SrLaAg2Sn2 in P-3m1 | HISS+SOC | computed E_gap: 0.00 eV
V3Se2 in I4/mmm | rVV10 | average DOS within approximately ±0.2 eV of the Fermi level: 0.693 states/eV per atom | Voigt–Reuss–Hill shear modulus: 34.47 GPa | VRH-averaged elastic modulus E: 88.72 GPa | second-order elastic constant C11: 240.5 GPa | second-order elastic constant C12: 70.56 GPa | second-order elastic constant C13: 17.27 GPa
epsilon-Ti2N | DFT-PBEsol | mean atomic volume: 12.0 Å3/atom [experiment: volume = 12.37 Å³/atom (diffraction)]
BeAg2I2Br2 in Fmm2 | GFN1-xTB (tight binding) | directionally averaged hole effective mass (harmonic mean): 1.227 mₑ | Voigt–Reuss–Hill shear modulus: 5.28 GPa | VRH-averaged elastic modulus E: 14.20 GPa | maximum zone-centre phonon frequency ω_max of the modelled cell: 541.0 1/cm | excess enthalpy over a mechanical mixture of I-42m BeAg2I4 and I-42m BeAg2Br4: -3.383 meV atom⁻¹ | Poisson's ratio (Voigt–Reuss–Hill average): 0.345
monoclinic Ga3In2As4Sb in Cm | DFT-HSE06 | computed minimum direct band gap: 0.613 eV
monoclinic RbKAuSb in P21/m | PET-OMAD-S (machine-learned potential) (remark: without LO-TO splitting) | ω_max(Γ): 180 1/cm
rhombohedral Ti3MoC4 in R-3m | DFT-r2SCAN | ΔE_f: -0.82 eV atom⁻¹
hexagonal TaRuCo in P63/mmc, uniaxial strain ∥ [0001]: +3% | MS2 | average DOS within approximately ±0.2 eV of the Fermi level: 0.575 states/eV per atom
CaIn2O4 in Cmcm, on the lattice of CaSc2O4 | GW (G0W0@r²SCAN) | computed minimum direct band gap: 3.947 eV [experiment: unstrained CaIn2O4 (orthorhombic, Pnma): band gap = 3.88 eV (powder, diffuse reflectance)]
orthorhombic ScCoIr2B2 in Cccm, (010) biaxial strain, ε = +1% | GAM | mean atomic volume: 12.1 Å3/atom
rhombohedral MgTe in R-3m, uniaxial strain ∥ [11-20]: -2% | HSE06+D3 | lowest zone-centre optic mode frequency (negative when imaginary): 61.25 1/cm
L21 MnCo2Sn, +3% strain along [110], no Poisson relaxation | SevenNet-l3i5 (machine-learned potential) | elastic strain energy: 9.071 meV atom⁻¹ | uniaxial stress σ (positive in tension): 6.973 GPa
cubic CsPN2 in Fd-3m | rVV10 | lowest zone-centre optic mode frequency (negative when imaginary): 146.1 1/cm
tetragonal Cd3Hg2S5 in I-4m2 | DFT-r2SCAN (remark: without LO-TO splitting) | ω_max(Γ): 286 1/cm
tetragonal CsBe4P3 in P4/mmm | TASK | computed minimum direct band gap: 1.582 eV
trigonal Cd5HgSe4Te2 in P3m1 | SCAN0 | computed minimum direct band gap: 1.304 eV
monoclinic Cu2CdSiSeTe3 in Cm | DFT-r2SCAN | mean Cu-site bond distance (CN = 4): 2.538 Å
tetragonal CoFeSb in P4/nmm | DFT-PBEsol | lowest zone-centre optic mode frequency (negative when imaginary): 103.5 1/cm
SrIrNiB2 in I-4m2 | DFT-PBEsol (remark: without LO-TO splitting) | ω_max(Γ): 600 1/cm
AlB3N4 in P-4m2, +1.5% uniaxial strain along [110] | DFT-r2SCAN | computed minimum direct band gap: 3.930 eV
tetragonal Al5P2As3 in I-4m2, at 1.5 GPa | DFT-r2SCAN | computed minimum direct band gap: 1.869 eV
Hf2AlC MAX phase | PET-OMat-S (machine-learned potential) | lowest zone-centre optic mode frequency (negative when imaginary): 49.04 1/cm
palmierite-type Ba3V2O8 | HSE06+BSE | E_b (lowest direct exciton): 1.957 eV | first bright exciton energy E_X: 4.126 eV | 589 nm refractive index with excitonic contributions included: 1.994
Heusler TiCo2Ge, lattice parameters set to TiCo2Si values | MACE-MPA-0 (machine-learned potential) | lowest zone-centre optic mode frequency (negative when imaginary): 215.2 1/cm
rhombohedral CsSr2O6I in R-3 | DFT-PBEsol | lowest zone-centre optic mode frequency (negative when imaginary): 51.33 1/cm | mean clamped-ion dielectric constant: 3.335 | long-wavelength refractive index n_∞ averaged over polarisation directions: 1.826 | double refraction (n_e − n_o): 0.019
trigonal Hf2Ti2C in P-3m1 | MGGAC | average DOS within approximately ±0.2 eV of the Fermi level: 0.574 states/eV per atom
post-aragonite SrCO3 in Pmmn | SevenNet-0 (machine-learned potential) | lowest zone-centre optic mode frequency (negative when imaginary): -51.40 1/cm
tetragonal Ti4WNi3 in P4/mmm | SevenNet-l3i5 (machine-learned potential) (remark: doubtful: it relaxed to a cell whose proportions differ from the given one's by over 8%) | second-order elastic constant C44: 33.74 GPa | Poisson's ratio (Voigt–Reuss–Hill average): 0.427 | speed of sound (longitudinal, polycrystalline): 5.027 km s⁻¹ | transverse acoustic velocity v_T in polycrystalline form: 1.791 km s⁻¹ | Debye temperature from elastic constants: 250.2 K
CsIn2ClBr2 in I4/mmm | DFT-PBEsol | mean atomic volume: 36.5 Å3/atom
SnPb3Se2Te2 in R3m | DFT-HSE06 | average electron effective mass: 0.13 mₑ
trigonal Ca3Cd2Cu2As4 in P-3m1 | PET-OMAD-S (machine-learned potential) | lowest zone-centre optic mode frequency (negative when imaginary): 48.28 1/cm
cubic ZnTe, shear strain of +3% between the [001] and [110] directions | bond-order (force field) | elastic strain energy: 2.025 meV atom⁻¹ | shear stress σ_s: 0.785 GPa